Calculated properties

## Pd4CuGa (C2/m)
r²SCAN results
bulk modulus B_0: 173 GPa

## MgTa2O6 (P4_2/mnm)
r²SCAN results
bulk modulus B_0: 195 GPa
observed: bulk modulus = 205.8 GPa (powder, high-pressure synchrotron X-ray diffraction)

## TiTa5 (P2_1/m)
r²SCAN results
bulk modulus B_0: 186 GPa

## Ti7TaN8 (Fm-3m)
r²SCAN results
bulk modulus B_0: 303 GPa

## Hg24Cd7MnSe32 (Cm)
r2SCAN+rVV10 results
bulk modulus B_0: 53 GPa

## Ga2GeS (I-42d)
r2SCAN+rVV10 results
bulk modulus B_0: 67 GPa

## NaPbBi2 (Cmm2)
r²SCAN results
bulk modulus B_0: 36 GPa

## CaRhGe (P4/nmm)
r²SCAN results
bulk modulus B_0: 75 GPa

## antiperovskite Y3TlC (Pm-3m)
r2SCAN+rVV10 results
bulk modulus B_0: 85 GPa

## W2TeS3 (Imm2)
r2SCAN+rVV10 results
bulk modulus B_0: 48 GPa

## Sc5SbTe4 (R-3m)
r2SCAN+rVV10 results
bulk modulus B_0: 71 GPa

## LiSr7W16O48 (P1)
r2SCAN+U results
bulk modulus B_0: 83 GPa

## Ti6CN2 (P4_2/mnm)
r²SCAN results
bulk modulus B_0: 209 GPa

## Li3Rh2Bi2 (R3m)
r²SCAN results
bulk modulus B_0: 78 GPa

## α-Ga4GeO8 (C2/m)
r²SCAN results
bulk modulus B_0: 176 GPa

## Ba2ZnAs2 (Ibam)
GGA-PBEsol results
bulk modulus B_0: 42 GPa

## Ba3Si2As4 (C2/c)
r²SCAN results
bulk modulus B_0: 41 GPa

## Lu8CrGe3O20 (P1)
r²SCAN results
bulk modulus B_0: 89 GPa

## ZrOsSi (Pnma)
r²SCAN results
bulk modulus B_0: 215 GPa

## NaZr3N4 (R-3m)
r²SCAN results
bulk modulus B_0: 157 GPa

## Rb2AgVTe4 (Fddd)
r²SCAN results
bulk modulus B_0: 15 GPa

## La7Rh3 (P63mc)
r²SCAN results
bulk modulus B_0: 46 GPa

## Pr7P5Te (Cmcm)
r²SCAN results
bulk modulus B_0: 67 GPa

## Pt3Ge (C2/m)
r²SCAN results
bulk modulus B_0: 211 GPa

## O3-NaScO2
r²SCAN results
bulk modulus B_0: 115 GPa

## La15YCu16O48 (Cm)
r2SCAN+U results
bulk modulus B_0: 161 GPa

## NiSO4 (Cmcm)
r²SCAN results
bulk modulus B_0: 95 GPa

## Sn3GeO8 (Immm)
r²SCAN results
bulk modulus B_0: 213 GPa

## GdCu6O8I (Fm-3m)
r2SCAN+U results
bulk modulus B_0: 149 GPa

## MgSeO3 (Pnma)
r2SCAN+rVV10 results
bulk modulus B_0: 99 GPa

## CaNb2Ir2 (I4/mmm)
r2SCAN+rVV10 results
bulk modulus B_0: 162 GPa

## Hg2Ge2AsP3 (C2)
r²SCAN results
bulk modulus B_0: 71 GPa